DFT-PBEsol run on W2CrAlN2 in P4mm, -1.5% biaxial strain in the (001) plane finished: lattice constant a = 2.846 Å, lattice constant c = 8.247 Å, density = 11.80 g/cm³, mean distance to the nearest neighbour = 2.155 Å, shortest distance from W to its first shell of neighbours = 2.035 Å, longest distance from W to its first shell of neighbours = 2.229 Å
DFT-PBEsol run on TaNbO5 in P21/m, uniaxial [010] strain of -1.2% finished: lattice constant a = 3.904 Å, lattice constant b = 3.786 Å, lattice constant c = 13.04 Å, density = 6.097 g/cm³, mean distance to the nearest neighbour = 1.883 Å, shortest distance from Ta to its first shell of neighbours = 1.870 Å
PBE+D3(BJ) run on YLuCl6 in C2, +1% uniaxial strain along [100] finished: lattice constant a = 6.836 Å, lattice constant b = 11.62 Å, lattice constant c = 6.380 Å, density = 3.342 g/cm³, mean distance to the nearest neighbour = 2.601 Å, shortest distance from Cl to its first shell of neighbours = 2.594 Å
DFT-PBE run on ZnGeNAs in P3m1, at 2.5 GPa finished: lattice constant a = 3.508 Å, lattice constant c = 6.308 Å, density = 5.605 g/cm³, mean distance to the nearest neighbour = 2.127 Å, shortest distance from As to its first shell of neighbours = 2.405 Å, longest distance from As to its first shell of neighbours = 2.475 Å
DFT-PBEsol run on Li2AuBi in F-43m, at 2.5 GPa finished: lattice constant a = 6.599 Å, density = 9.702 g/cm³, mean distance to the nearest neighbour = 2.858 Å, shortest distance from Bi to its first shell of neighbours = 2.858 Å, longest distance from Bi to its first shell of neighbours = 2.858 Å, change in volume = -3.979 %; vs lab value: Li2AuBi (F-43m) at ambient pressure: a = 6.65 Å (diffraction)
DFT-PBE run on InGa2B3N6 in P3m1, at 4.5 GPa finished: lattice constant a = 2.933 Å, lattice constant c = 14.83 Å, density = 5.575 g/cm³, mean distance to the nearest neighbour = 1.684 Å, shortest distance from In to its first shell of neighbours = 2.037 Å, longest distance from In to its first shell of neighbours = 2.102 Å
DFT-PBE run on BaFeF4 in Cmc21, spins ferromagnetic finished: lattice constant a = 4.344 Å, lattice constant b = 15.21 Å, lattice constant c = 5.803 Å, density = 4.664 g/cm³, mean distance to the nearest neighbour = 2.151 Å; vs lab value: BaFeF4 (Cmc21): a = 4.24 Å (on the paper's own axes), density 4.74 g/cm³
DFT-r2SCAN run on KAg2BN2 in I4/mmm finished: lattice constant a = 4.169 Å, lattice constant c = 10.43 Å, density = 5.377 g/cm³, mean distance to the nearest neighbour = 1.974 Å
r2SCAN+D3(BJ) run on γ-GaSe in R3m finished: lattice constant a = 3.754 Å, lattice constant c = 24.09 Å, density = 5.040 g/cm³, mean distance to the nearest neighbour = 2.443 Å; vs lab value: a = 3.746, c = 23.91 Å (rhombohedral, 298 K, hexagonal axes); GaSe (phase not stated): density 5.03 g/cm³ (298 K)
DFT-PBEsol run on ordered Hf0.25Ti0.75Si2 in Amm2 finished: lattice constant a = 7.160 Å, lattice constant b = 3.562 Å, lattice constant c = 13.65 Å, density = 5.217 g/cm³, mean distance to the nearest neighbour = 2.501 Å
DFT-PBE run on Y6Fe16Al7 in Fm-3m finished: lattice constant a = 12.24 Å
DFT (LDA) run on TiWO5 in Amm2 finished: lattice constant a = 3.742 Å, lattice constant b = 3.780 Å, lattice constant c = 12.55 Å, density = 5.830 g/cm³, mean distance to the nearest neighbour = 1.874 Å, shortest distance from W to its first shell of neighbours = 1.810 Å
PBE+D3(BJ) run on ordered WReSe3.5Te0.5 in Pm, uniaxial [100] strain of -1.5% finished: lattice constant a = 5.727 Å, lattice constant b = 3.252 Å, lattice constant c = 13.02 Å, density = 9.728 g/cm³, mean distance to the nearest neighbour = 2.537 Å, shortest distance from Se to its first shell of neighbours = 2.481 Å
DFT-PBE run on MgGeO3 in R32 finished: lattice constant a = 5.061 Å, lattice constant c = 13.51 Å, density = 4.817 g/cm³, mean distance to the nearest neighbour = 1.953 Å, shortest distance from Mg to its first shell of neighbours = 1.996 Å, longest distance from Mg to its first shell of neighbours = 2.201 Å; vs lab value: MgGeO3 (ilmenite, R-3): density 4.97 g/cm³
DFT-r2SCAN run on 10H-SiC in P3m1, -1% uniaxial strain along [1-100] finished: lattice constant a = 3.056 Å, lattice constant c = 25.19 Å, density = 3.248 g/cm³, mean distance to the nearest neighbour = 1.874 Å, shortest distance from Si to its first shell of neighbours = 1.873 Å, longest distance from Si to its first shell of neighbours = 1.893 Å; vs lab value: unstrained SiC (10H, P3m1): a = 3.08, c = 25.18 Å; unstrained SiC (4H, P63mc): density 3.2 g/cm³
DFT-PBE run on FeNiCdZn in Pmm2 finished: lattice constant a = 2.754 Å, lattice constant b = 4.373 Å, lattice constant c = 4.779 Å, density = 8.434 g/cm³, mean distance to the nearest neighbour = 2.627 Å, shortest distance from Ni to its first shell of neighbours = 2.560 Å
DFT-PBEsol run on GaAl2N3 in Cmc21, under biaxial strain of -1.6% in the (001) plane finished: lattice constant a = 3.087 Å, lattice constant b = 16.02 Å, lattice constant c = 5.104 Å, density = 4.362 g/cm³, mean distance to the nearest neighbour = 1.881 Å, shortest distance from Ga to its first shell of neighbours = 1.921 Å
DFT-PBE run on TaAl in R-3m finished: lattice constant a = 2.922 Å, lattice constant c = 14.07 Å, density = 9.955 g/cm³, mean distance to the nearest neighbour = 2.889 Å, shortest distance from Al to another atom = 2.889 Å
DFT-PBE run on C11b MoSi2, uniaxial [001] strain of -1.2% finished: lattice constant a = 3.224 Å, lattice constant c = 7.780 Å, density = 6.247 g/cm³, mean distance to the nearest neighbour = 2.581 Å, shortest distance from Mo to its first shell of neighbours = 2.605 Å, longest distance from Mo to its first shell of neighbours = 2.617 Å; vs lab value: unstrained MoSi2 (C11b, I4/mmm): density 6.3 g/cm³; unstrained MoSi2 (CaC2 type, I4/mmm): a = 3.203, c = 7.89 Å
r2SCAN+D3(BJ) run on CdSn3O4 in Pmm2, at 4.5 GPa finished: lattice constant a = 3.683 Å, lattice constant b = 7.607 Å, lattice constant c = 4.416 Å, density = 7.146 g/cm³, mean distance to the nearest neighbour = 2.151 Å
DFT-PBE run on MnS2 in Pnnm, under biaxial strain of +3% in the (001) plane finished: lattice constant a = 4.821 Å, lattice constant b = 5.730 Å, lattice constant c = 3.227 Å, density = 4.436 g/cm³, mean distance to the nearest neighbour = 2.296 Å, shortest distance from S to its first shell of neighbours = 2.296 Å; vs lab value: unstrained MnS2 (hauerite, Pa-3): density 3.5 g/cm³ (specific gravity of natural mineral)
rev-vdW-DF2 run on MoVTe4 in P-6m2, under biaxial strain of -0.75% in the (0001) plane finished: lattice constant a = 3.532 Å, lattice constant c = 13.87 Å, density = 7.287 g/cm³, mean distance to the nearest neighbour = 2.712 Å, shortest distance from Te to its first shell of neighbours = 2.693 Å, longest distance from Te to its first shell of neighbours = 2.730 Å
DFT-PBE run on GaAlN2 in P4/mmm, -1% uniaxial strain along [001] finished: lattice constant a = 2.963 Å, lattice constant c = 4.138 Å, density = 5.701 g/cm³, mean distance to the nearest neighbour = 2.069 Å, shortest distance from Ga to its first shell of neighbours = 2.069 Å, longest distance from Ga to its first shell of neighbours = 2.095 Å
DFT-PBE run on ordered BaZr0.5Ti0.5O3 in P4/mmm, under biaxial strain of -1.6% in the (110) plane finished: lattice constant a = 5.816 Å, lattice constant c = 4.093 Å, density = 6.116 g/cm³, mean distance to the nearest neighbour = 2.184 Å, shortest distance from Zr to its first shell of neighbours = 2.047 Å, longest distance from Zr to its first shell of neighbours = 2.142 Å